DFT results

Formula & Space group & System & experiment & Functional & Remark & Result \\
\hline
C40 tungsten disilicide & - & -1% uniaxial strain along [0001] & unstrained WSi2 (CrSi2 type (C40), P6222): density = 10.12 g/cm³ (X-ray density); unstrained WSi2 (hexagonal, P6222): a = 4.614, c = 6.414 Å & DFT (r2SCAN) & - & lattice constant a 4.595 angstrom; unit-cell parameter c 6.545 angstrom; density ρ 9.992 g/cm³; avg. NN distance r$_{NN}$ 2.547 angstrom; shortest W–neighbor distance in the first coordination shell 2.560 angstrom; longest W–X distance (X = first-shell neighbor) 2.679 angstrom \\
monoclinic KO$_{3}$Cl & - & - & a = 4.657, b = 5.591, c = 7.099 Å (single crystal, single-crystal X-ray diffraction, on the paper's own axes), density = 2.3 g/cm³ (298 K) & DFT (PBEsol) & - & lattice constant a 4.626 angstrom; b 5.597 angstrom; unit-cell parameter c 7.047 angstrom; density ρ 2.359 g/cm³; avg. NN distance r$_{NN}$ 1.757 angstrom; lattice parameter β (conventional cell) 109.0 ° \\
hexagonal Sr$_{2}$Zn$_{3}$Al & P$\bar{6}$m2, no. 187 & - & - & DFT (r2SCAN) & - & lattice constant a 4.538 angstrom; unit-cell parameter c 8.595 angstrom; density ρ 4.316 g/cm³; avg. NN distance r$_{NN}$ 2.869 angstrom; shortest Zn–neighbor distance in the first coordination shell 2.620 angstrom; longest Zn–X distance (X = first-shell neighbor) 2.620 angstrom \\
monoclinic RaN$_{2}$ & C2/c, no. 15 & +0.75% biaxial strain in the (010) plane & - & DFT (r2SCAN) & - & lattice constant a 7.408 angstrom; b 4.491 angstrom; unit-cell parameter c 7.595 angstrom; density ρ 6.914 g/cm³; avg. NN distance r$_{NN}$ 1.733 angstrom; shortest Ra–neighbor distance in the first coordination shell 2.740 angstrom \\
tetragonal manganese gallium selenide (MnGa$_{2}$Se$_{4}$) & I$\bar{4}$, no. 82 & +0.5% uniaxial strain along [001] & unstrained MnGa2Se4 (defect chalcopyrite, I-4): a = 5.677, c = 10.761 Å & hybrid DFT (HSE06) & - & lattice constant a 5.733 angstrom; unit-cell parameter c 10.91 angstrom; density ρ 4.726 g/cm³; avg. NN distance r$_{NN}$ 2.444 angstrom; shortest Ga–neighbor distance in the first coordination shell 2.423 angstrom; longest Ga–X distance (X = first-shell neighbor) 2.424 angstrom \\
Fe6Ga2N & P4/mmm & - & - & DFT (PBEsol) & - & lattice constant a 3.703 angstrom; unit-cell parameter c 7.050 angstrom; density ρ 8.389 g/cm³; avg. NN distance r$_{NN}$ 2.150 angstrom; shortest Ga–neighbor distance in the first coordination shell 2.539 angstrom; longest Ga–X distance (X = first-shell neighbor) 2.621 angstrom \\
orthorhombic Ni$_{2}$CuSn & Pmmn, no. 59 & - & - & DFT (r2SCAN) & - & lattice constant a 4.296 angstrom; b 5.441 angstrom; unit-cell parameter c 4.436 angstrom; density ρ 9.598 g/cm³; avg. NN distance r$_{NN}$ 2.546 angstrom \\
HgMg2S2Te & P3m1 & -0.5% uniaxial strain along [0001] & - & DFT (r2SCAN) & - & lattice constant a 4.242 angstrom; unit-cell parameter c 20.65 angstrom; density ρ 4.550 g/cm³; avg. NN distance r$_{NN}$ 2.527 angstrom; shortest Te–neighbor distance in the first coordination shell 2.707 angstrom; longest Te–X distance (X = first-shell neighbor) 2.841 angstrom \\
orthorhombic germane (GeH$_{4}$) & P2$_{1}$2$_{1}$2$_{1}$, no. 19 & - & a = 4.539 Å (5 K, neutron powder diffraction, on the paper's own axes) & r²SCAN+rVV10 & doubtful: two programs disagree under rev-vdW-DF2 & lattice constant a 4.446 angstrom; b 7.065 angstrom; unit-cell parameter c 7.884 angstrom \\
tetragonal Ta$_{8}$Co & I4/mmm, no. 139 & -2% biaxial strain in the (001) plane & - & DFT (r2SCAN) & - & lattice constant a 9.439 angstrom; unit-cell parameter c 3.392 angstrom; density ρ 16.55 g/cm³; avg. NN distance r$_{NN}$ 2.761 angstrom; shortest Co–neighbor distance in the first coordination shell 2.743 angstrom; longest Co–X distance (X = first-shell neighbor) 2.743 angstrom \\
SrMg3PbN4 (strontium magnesium lead nitride) & Cm & - & - & DFT (r2SCAN) & - & lattice constant a 12.15 angstrom; b 3.498 angstrom; unit-cell parameter c 8.604 angstrom; density ρ 5.342 g/cm³; avg. NN distance r$_{NN}$ 2.150 angstrom; lattice parameter β (conventional cell) 133.9 ° \\
tetragonal UFe2P2 & P4/nmm, #129 & +1.5% biaxial strain parallel to (001) & - & DFT (PBEsol) & - & lattice constant a 3.920 angstrom; unit-cell parameter c 8.701 angstrom; density ρ 10.23 g/cm³; avg. NN distance r$_{NN}$ 2.350 angstrom; shortest U–neighbor distance in the first coordination shell 2.913 angstrom; longest U–X distance (X = first-shell neighbor) 3.360 angstrom \\
GaAlN2 & Pca21 & - & - & DFT (r2SCAN) & - & lattice constant a 5.447 angstrom; b 6.291 angstrom; unit-cell parameter c 5.091 angstrom; density ρ 4.749 g/cm³; avg. NN distance r$_{NN}$ 1.899 angstrom \\
double perovskite LiLa$_{2}$NbO$_{6}$ & - & - & a = 5.616, b = 5.767 Å (293 K, neutron powder diffraction, on the paper's own axes) & hybrid DFT (HSE06) & - & lattice constant a 5.599 angstrom; b 5.794 angstrom; unit-cell parameter c 9.676 angstrom; density ρ 6.117 g/cm³; avg. NN distance r$_{NN}$ 2.075 angstrom; lattice parameter β (conventional cell) 125.0 ° \\
tetragonal RuIn$_{3}$ & P4$_{2}$/mnm, no. 136 & - & a = 7.003, c = 7.247 Å (diffraction) & hybrid DFT (HSE06) & - & lattice constant a 7.007 angstrom; unit-cell parameter c 7.267 angstrom; density ρ 8.295 g/cm³; avg. NN distance r$_{NN}$ 2.664 angstrom; shortest In–neighbor distance in the first coordination shell 2.649 angstrom; longest In–X distance (X = first-shell neighbor) 2.774 angstrom \\
rhombohedral ordered In$_{0.5}$Al$_{0.5}$Sb & R3m, no. 160 & +2% biaxial strain in the (0001) plane & - & DFT (r2SCAN) & - & lattice constant a 4.591 angstrom; unit-cell parameter c 21.84 angstrom; density ρ 4.815 g/cm³; avg. NN distance r$_{NN}$ 2.734 angstrom; shortest Al–neighbor distance in the first coordination shell 2.672 angstrom; longest Al–X distance (X = first-shell neighbor) 2.765 angstrom \\
D022 niobium trialuminide & - & +2% biaxial strain in the (110) plane & unstrained NbAl3 (DO22, I4/mmm): density = 4.5 g/cm³ (approximate); unstrained NbAl3 (I4/mmm): a = 3.845, c = 8.601 Å (diffraction) & DFT (r2SCAN) & - & lattice constant a 3.864 angstrom; unit-cell parameter c 8.749 angstrom; density ρ 4.422 g/cm³; avg. NN distance r$_{NN}$ 2.698 angstrom; shortest Al–neighbor distance in the first coordination shell 2.698 angstrom; longest Al–X distance (X = first-shell neighbor) 2.918 angstrom \\
tetragonal BeCdO$_{2}$ & I$\bar{4}$2d, no. 122 & - & - & hybrid DFT (HSE06) & - & lattice constant a 4.640 angstrom; unit-cell parameter c 7.747 angstrom; density ρ 6.109 g/cm³; avg. NN distance r$_{NN}$ 1.803 angstrom \\
zinc aluminate spinel & Fd$\bar{3}$m, no. 227 & - & a = 8.062 Å (spinel), density = 4.58 g/cm³ (spinel) & hybrid DFT (HSE06) & - & lattice constant a 8.089 angstrom; density ρ 4.601 g/cm³; avg. NN distance r$_{NN}$ 1.919 angstrom; shortest Zn–neighbor distance in the first coordination shell 1.954 angstrom; longest Zn–X distance (X = first-shell neighbor) 1.954 angstrom \\
trigonal Ca$_{3}$Au$_{2}$Zn$_{2}$Sb$_{4}$ & P$\bar{3}$m1, no. 164 & +2.4% biaxial strain in the (0001) plane & - & DFT (r2SCAN) & - & lattice constant a 4.698 angstrom; unit-cell parameter c 15.27 angstrom; density ρ 6.438 g/cm³; avg. NN distance r$_{NN}$ 2.892 angstrom; shortest Sb–neighbor distance in the first coordination shell 2.720 angstrom; longest Sb–X distance (X = first-shell neighbor) 2.788 angstrom \\
monoclinic SnMoSe$_{4}$ & C2/m, no. 12 & - & - & r²SCAN+rVV10 & - & lattice constant a 13.41 angstrom; b 3.593 angstrom; unit-cell parameter c 6.756 angstrom; density ρ 6.167 g/cm³; avg. NN distance r$_{NN}$ 2.569 angstrom; lattice parameter β (conventional cell) 118.6 ° \\
rhombohedral BaSc$_{2}$FeO$_{6}$ & R$\bar{3}$, no. 148 & - & - & DFT (PBEsol) & - & lattice constant a 5.695 angstrom; unit-cell parameter c 13.90 angstrom; density ρ 4.838 g/cm³; avg. NN distance r$_{NN}$ 1.998 angstrom; shortest O–neighbor distance in the first coordination shell 1.885 angstrom; longest O–X distance (X = first-shell neighbor) 2.191 angstrom \\
C5H3I2N & Fmm2 & +0.75% uniaxial strain along [100] & C5H3I2N (Fmm2): a = 6.804, b = 17.011, c = 6.196 Å (148 K, diffraction, on the paper's own axes) & HSE06+D3 & - & lattice constant a 7.052 angstrom; b 17.25 angstrom; unit-cell parameter c 6.219 angstrom; density ρ 2.905 g/cm³; avg. NN distance r$_{NN}$ 1.332 angstrom; shortest C–neighbor distance in the first coordination shell 1.080 angstrom \\
monoclinic TaTi$_{2}$Se$_{6}$ & C2/m, no. 12 & -1.2% biaxial strain in the (001) plane & - & r²SCAN+D3(BJ) & - & lattice constant a 15.98 angstrom; b 3.476 angstrom; unit-cell parameter c 7.558 angstrom; density ρ 6.235 g/cm³; avg. NN distance r$_{NN}$ 2.549 angstrom; shortest Ti–neighbor distance in the first coordination shell 2.526 angstrom \\
monoclinic Y$_{4}$CNS$_{2}$ & P2/m, no. 10 & -0.8% biaxial strain in the (001) plane & - & DFT (r2SCAN) & - & lattice constant a 6.303 angstrom; b 3.643 angstrom; unit-cell parameter c 6.653 angstrom; density ρ 5.108 g/cm³; avg. NN distance r$_{NN}$ 2.559 angstrom; shortest N–neighbor distance in the first coordination shell 2.489 angstrom \\
Cd5Cu & Cmmm & at 2 GPa & - & DFT (r2SCAN) & - & lattice constant a 4.252 angstrom; b 12.58 angstrom; unit-cell parameter c 4.275 angstrom; density ρ 9.086 g/cm³; avg. NN distance r$_{NN}$ 2.927 angstrom; shortest Cu–neighbor distance in the first coordination shell 2.928 angstrom \\
trigonal CoAu$_{2}$SnIn & P3m1, no. 156 & spins ferromagnetic & - & DFT (PBEsol) & - & lattice constant a 4.463 angstrom; unit-cell parameter c 5.431 angstrom; density ρ 12.16 g/cm³; avg. NN distance r$_{NN}$ 2.662 angstrom \\
MnRu3Co & I4mm & - & - & DFT (r2SCAN) & not the ground state & lattice constant a 2.694 angstrom \\
ScZr5 & Cm & at 1 GPa & - & DFT (PBEsol) & - & lattice constant a 11.53 angstrom; b 3.179 angstrom; unit-cell parameter c 7.501 angstrom; density ρ 6.231 g/cm³; avg. NN distance r$_{NN}$ 3.113 angstrom \\
orthorhombic HfZr$_{5}$GaSb$_{2}$ & Amm2, no. 38 & -1% biaxial strain in the (001) plane & - & DFT (r2SCAN) & - & lattice constant a 3.888 angstrom; b 13.05 angstrom; unit-cell parameter c 7.660 angstrom; density ρ 8.099 g/cm³; avg. NN distance r$_{NN}$ 2.850 angstrom; shortest Hf–neighbor distance in the first coordination shell 2.682 angstrom \\
FeSi-type cobalt monosilicide & - & +2% uniaxial strain along [111] & unstrained CoSi (B20 (FeSi type), P213): a = 4.438 Å; unstrained CoSi (cubic, P213): density = 6.6 g/cm³ & DFT (r2SCAN) & - & lattice constant a 4.397 angstrom; density ρ 6.801 g/cm³; avg. NN distance r$_{NN}$ 2.297 angstrom; shortest Si–neighbor distance in the first coordination shell 2.289 angstrom; longest Si–X distance (X = first-shell neighbor) 2.760 angstrom; mean transverse normal strain -0.526 % \\
orthorhombic TaVAl$_{6}$ & Cmmm, no. 65 & -1% biaxial strain in the (010) plane & - & DFT (r2SCAN) & - & lattice constant a 5.311 angstrom; b 16.12 angstrom; unit-cell parameter c 8.297 angstrom; density ρ 5.522 g/cm³; avg. NN distance r$_{NN}$ 2.646 angstrom; shortest V–neighbor distance in the first coordination shell 2.640 angstrom \\